lead ferrotantalate (Pb₂FeTaO₆) (space group #123), -3.6% equibiaxial strain in (110) by MS2 (remark: not the ground state; doubtful: the run may have ended in a false, metastable or unconverged electronic or spin state) → magnetic moment per atom 0.1 μB/atom
RuCo₆Ni intermetallic (space group #123) by SOGGA → magnetic moment per atom 1.0 μB/atom
CoPtAgCu intermetallic (space group #25) by rMS-RPBEl → magnetic moment per atom 0.6 μB/atom
cerium ruthenium arsenide (CeRu₂As₂) (space group #139), (001) plane strained biaxially by +2%, remaining dimensions unchanged by PBEsol+SOC → magnetic moment per atom 0.1 μB/atom [measured: unstrained CeRu2As2 (I4/mmm): saturation moment per atom = 0.234 μB (powder, in a saturating field, along c, 2 K, high-field magnetisation along the easy axis)]
TiIr₂Ni intermetallic (space group #119), at the lattice parameters of TiCo₂Ni by DFT (LDA) → magnetic moment per atom 0.0 μB/atom
calcium iridium gallium oxide (Ca₂IrGaO₆) (space group #12), -0.75% equibiaxial strain in (010) by DFT (r2SCAN) → magnetic moment per atom 0.2 μB/atom
CrPt6Sn (space group P4/mmm) by rVV10 → magnetic moment per atom 0.4 μB/atom
EuCa2Sn4 (space group Immm) by PBEsol+SOC → magnetic moment per atom 1.0 μB/atom
Ti3Pd2PtIn3 (space group P-62m), +2.4% uniaxial strain along [0001] by hybrid DFT (HSE06) → magnetic moment per atom 0.3 μB/atom
molybdenum rhenium telluride (MoReTe₄) (space group #187) by rev-vdW-DF2 → magnetic moment per atom 0.1 μB/atom
U2OsC2 (space group I4/mmm), +2.4% biaxial strain in the (001) plane by DFT-PBEsol (remark: doubtful) → magnetic moment per atom 0.0 μB/atom
calcium rhodium zinc oxide (Ca₂RhZnO₆) (space group #12), at 10 GPa by WC → magnetic moment per atom 0.2 μB/atom
triiron boride (Fe₃B) (space group #121), -1.2% equibiaxial strain in (100) by MVS → magnetic moment per atom 1.8 μB/atom
Co₂WAl₂ intermetallic (space group #139) by DFT (r2SCAN) → magnetic moment per atom 0.8 μB/atom
K2VI5Br (space group I4mm) by DFT (r2SCAN) → magnetic moment per atom 0.1 μB/atom
SnVS₂Se₂ (space group #187) by rVV10 → magnetic moment per atom 0.2 μB/atom
CrRh3 (space group Pm-3m), +2% biaxial strain in the (001) plane, other dimensions held by DFT (r2SCAN) → magnetic moment per atom 0.5 μB/atom
zinc copper aluminum oxide (ZnCuAl₄O₈) (space group #216), at 8 GPa by MS1 → magnetic moment per atom 0.1 μB/atom
VZrS₂Se₂ (space group #12) by BEEF-vdW → magnetic moment per atom 0.2 μB/atom
palladium chromium telluride (Pd₂CrTe₄) (space group #12), ↑↑↓↓ by hybrid DFT (HSE06) → magnetic moment per atom 0.0 μB/atom
Ba₄NiAsO₈ (space group #65) by DFT-PBEsol → magnetic moment per atom 0.1 μB/atom
uranium cobalt sulfide (U₂CoS₅) (space group #15), +4.5% equibiaxial strain in (001) by MS-PBEl → magnetic moment per atom 0.6 μB/atom
MnFe₂Co₄Pt₂ intermetallic (space group #156) by hybrid DFT (HSE06) → magnetic moment per atom 2.0 μB/atom
AmBi intermetallic (space group #166) by DFT (LDA) → magnetic moment per atom 0.0 μB/atom
PtCoNi₄ intermetallic (space group #47) by DFT (r2SCAN) → magnetic moment per atom 0.9 μB/atom
RuCo₄NiIn₂ intermetallic (space group #166) by DFT (r2SCAN) → magnetic moment per atom 1.0 μB/atom
MoMnGaC (space group P-3m1) by DFT-PBEsol → magnetic moment per atom 0.5 μB/atom
Zr2FePd (space group P4/mmm), spins parallel by DFT (r2SCAN) (remark: doubtful) → magnetic moment per atom 0.3 μB/atom
USiS (space group #129) by DFT-PBEsol → magnetic moment per atom 0.6 μB/atom
MoAu₅ intermetallic (space group #10), (001) plane strained biaxially by +1.6%, remaining dimensions unchanged by DFT (r2SCAN) → magnetic moment per atom 0.0 μB/atom
Ta₂W₃Co₄ intermetallic (space group #164) by DFT (r2SCAN) → magnetic moment per atom 0.9 μB/atom
Ir₃Fe₃Pd intermetallic (space group #63), at 6 GPa by TM → magnetic moment per atom 0.0 μB/atom